DFT results

[DFT-PBEsol] SnScRbBr6 (space group P312) (remark: doubtful): m_e* = 6.74 m₀
[DFT-PBEsol] Hg6MgTe7 (space group R3m), +1.6% axial strain along [0001] at fixed cross-section: softest optical mode frequency at q = 0 (negative if unstable) = 13.16 cm-1
[GFN1-xTB (tight binding)] GeSi2 (space group P3m1): mean atomic volume = 23 Å³ per atom
[SG4] LaY5Sc2O12 (space group P1): mean atomic volume = 14 Å³ per atom
[DFT-HSE06] In2Sb (space group P63/mmc) (remark: doubtful): D(E) averaged from about 0.2 eV below to about 0.2 eV above E_F = 0.339 states/eV per atom
[SG4] Cd2Hg2Se3Te (space group Pm), (100) in-plane biaxial strain of +1.5%: calculated energy gap = 0.0 eV
[GW (G0W0@PBE)] ZnMgSe2 (space group R3m), (0001) in-plane biaxial strain of -3.6%: calculated E_g^dir = 2.962 eV
[DFT-r2SCAN] SrMgS2O8 (space group R-3), on the lattice of BaMgS2O8: calculated E_g^dir = 6.610 eV
[DFT-PBEsol] Ni2Si3 (space group P63/mmc): softest optical mode frequency at q = 0 (negative if unstable) = 101.9 cm-1, phonon resistivity ρ_ph perpendicular to c at T = 300 K = 7.799 μΩ·cm, phonon-limited electrical resistivity ρ_c at 300 K = 16.12 μΩ·cm, electron-phonon coupling constant λ = 0.360, mean free path of electrons at 300 K = 11.64 nm
[DFT-r2SCAN] GaZr2P (space group R-3m): ρλ figure of merit for basal-plane transport = 58.42 10⁻¹⁶ Ω m², ρλ along the c-axis = 63.88 10⁻¹⁶ Ω m²
[DFT-HSE06] AlInCu2S4 (space group I-42m): calculated energy gap = 1.8 eV
[MS2] InSc2Zn (space group Pmmm): mean atomic volume = 20 Å³ per atom
[v2-sregTM] InGa4As5 (space group I-4m2): orientationally averaged effective hole mass (harmonic average) = 0.099 m₀
[DFT-PBEsol] Sr2OIBr (space group Ima2): orientationally averaged electronic relative permittivity ε_r,∞ = 3.796, directionally averaged long-wavelength refractive index = 1.948
[DFT-PBEsol] BiInSe4 (space group P2/c) (remark: without LO-TO splitting): highest phonon wavenumber at q = 0 (without LO–TO splitting) = 255 cm-1
[r²SCAN+rVV10] Mn6N (space group P-31m) (remark: doubtful: it includes the strain energy of another functional's geometry): E_form = 0.2 eV atom⁻¹
[DFT-r2SCAN] NiCuO2 (space group Pmmm) (remark: doubtful): highest Γ-point phonon frequency of the simulation cell = 499.2 cm-1
[DFT-PBEsol] Al5C3N (space group P63mc), uniaxial strain ∥ [11-20]: +0.5%: mean atomic volume = 11 Å³ per atom; vs experiment: unstrained Al5C3N (P63mc): volume 11.22 Å³/atom (diffraction)
[PBEsol+SOC] rutile vanadium dioxide (space group P42/mnm): D(E) averaged from about 0.2 eV below to about 0.2 eV above E_F = 0.503 states/eV per atom, largest single-site spin moment (m_max) = 1.012 μ_B, largest absolute orbital contribution to an atom's magnetic moment = 0.021 μ_B
[PET-OMat-S (machine-learned potential)] MoTaHf2C4 (space group I4/mmm): mean atomic volume = 12 Å³ per atom
[DFT (LDA)] B2CS (space group I-42d): Debye temperature (elastic) = 1347 K
[DFT-HSE06] CuV2ZrN (space group P4/mmm), lattice parameters set to ZrTi2CuN values: softest optical mode frequency at q = 0 (negative if unstable) = 90.75 cm-1
[DFT-PBEsol] ScNdSi (space group I4/mmm) (remark: doubtful): D(E) averaged from about 0.2 eV below to about 0.2 eV above E_F = 5.214 states/eV per atom, spin polarization near E_F = 91.95 %
[DFT-r2SCAN] SrLaAg2P2 (space group P-3m1): mass density = 6.072 g/cc, average distance from each atom to its closest neighbor = 2.760 angstrom, cell length a = 4.350 angstrom, c-axis lattice parameter = 8.415 angstrom, mean distance d_avg of the 3 nearest atoms from the P site = 2.512 angstrom
[PET-OMat-S (machine-learned potential)] Mg2CaPAs (space group P3m1): E_form = -1.0 eV atom⁻¹
[DFT-PBEsol] In4AuSb2As3 (space group Imm2): D(E) averaged from about 0.4 eV below to about 0.4 eV above E_F = 0.405 states/eV per atom, Hill-averaged shear modulus G_H = 7.36 GPa, polycrystalline Young's modulus (Hill) = 21.11 GPa, highest Γ-point phonon frequency of the simulation cell = 221.6 cm-1, ΔH_mix relative to In4AuSb5 (Imm2) and In4AuAs5 (Imm2) = 1.944 meV per atom, Poisson's ratio from the Hill-averaged bulk and shear moduli = 0.433
[PET-OMat-S (machine-learned potential)] Pb3Si2 (space group R-3m) (remark: without LO-TO splitting): highest phonon wavenumber at q = 0 (without LO–TO splitting) = 405 cm-1
[PET-OMat-S (machine-learned potential)] WNbSiP (space group Imm2): Hill-averaged shear modulus G_H = 91.86 GPa, polycrystalline Young's modulus (Hill) = 237.2 GPa, Poisson's ratio from the Hill-averaged bulk and shear moduli = 0.291, longitudinal wave velocity of the polycrystalline aggregate = 5.920 km/s, polycrystalline shear wave velocity = 3.215 km/s, Debye temperature (elastic) = 426.6 K
[DFT-PBEsol] InZnAuSc (space group F-43m): E_form = -0.5 eV atom⁻¹
[DFT-r2SCAN] half-Heusler RhZrSb, (110) in-plane biaxial strain of +1.5%: strain energy per atom = 7.036 meV per atom, mean in-plane normal stress in the tension-positive convention = 3.594 GPa
[r²SCAN+SOC] SnHgAg2S4 (space group I-42m), uniaxial strain ∥ [001]: +1%: calculated energy gap = 0.3 eV; vs experiment: unstrained SnHgAg2S4 (orthorhombic): band gap 1.45 eV (77 K)
[DFT-PBEsol] TaTiGe2As2 (space group P4mm): calculated energy gap = 0.0 eV